Calculated properties

* HfNbCN [R3m]: DFT (LDA) volume 11.1 Å³/atom
* Au₂CuClBr₂ [P3m1, No. 156]: PBE+D3(BJ) density 8.745 g/cm³, mean distance to the nearest neighbour 2.684 Å, lattice constant a 3.716 Å, lattice constant c 10.37 Å, mean distance from the Au site to its 3 nearest neighbours 2.816 Å
* CsBrF [I4/mmm, No. 139], (001) plane strained biaxially by +0.75%: DFT-PBEsol calculated band gap 2.62 eV
* Ti₅SiN₈ [F-43m, No. 216], +2% biaxial strain parallel to (001), zero out-of-plane strain: DFT-PBEsol mean electron effective mass 0.25 m_e
* TiAl₂ [P-3m1, No. 164]: EAM (force field) volume 17.3 Å³/atom; vs lab value: TiAl2 (Cmmm): volume = 16.09 Å³/atom (diffraction)
* Ti₂NbN₃ [Cmmm, No. 65]: MACE-MPA-0 (machine-learned potential) volume 10.0 Å³/atom
* Mg₃Zn₂S₅ [Immm, No. 71], uniaxial [010] strain of -3%: DFT-PBEsol mean electron effective mass 0.30 m_e
* SnZn₄O₅ [R3m, No. 160]: DFT-PBEsol volume 12.8 Å³/atom
* W₂Re₂SeTe₇ [P3m1, No. 156]: r²SCAN+rVV10 lattice constant a 3.572 Å, lattice constant c 27.43 Å, density 9.384 g/cm³, mean distance to the nearest neighbour 2.676 Å
* Ni₃Pd [P-6m2, No. 187]: DFT-PBE net magnetic moment 0.59 μB/atom; vs lab value: Ni0.75Pd0.25 (alloy, Fm-3m): saturation moment per atom = 0.59 μB
* HfZr₃C₂N₂ [Cm, No. 8], (001) plane strained biaxially by -4.5%: DFT (LDA) volume 11.2 Å³/atom
* AgGaSeTe [Cm, No. 8], uniaxial [001] strain of -2.4%: r²SCAN+rVV10 density of states within about 0.2 eV of the Fermi level 0.354 states/eV per atom, mean Fermi velocity 6.758 10⁵ m/s
* cubic antiperovskite lithium oxychloride, (111) plane strained biaxially by +2.25%: DFT-PBE energy relative to the unstrained cell 4.684 meV/atom, mean in-plane stress, positive in tension 2.665 GPa
* B2 MgSc [Pm-3m, No. 221], uniaxial [110] strain of +0.8%: DFT-PBEsol density of states within about 0.2 eV of the Fermi level 1.234 states/eV per atom, mean Fermi velocity 3.154 10⁵ m/s, energy relative to the unstrained cell 0.261 meV/atom, uniaxial stress, positive in tension 0.566 GPa
* InNbC₂ [P6₃mc, No. 186]: DFT-PBEsol (remark: doubtful) mean electron effective mass 0.59 m_e
* SnGe₃S₄ [Pm, No. 6]: LAK (remark: doubtful: it includes the strain energy of another functional's geometry) formation energy -0.29 eV/atom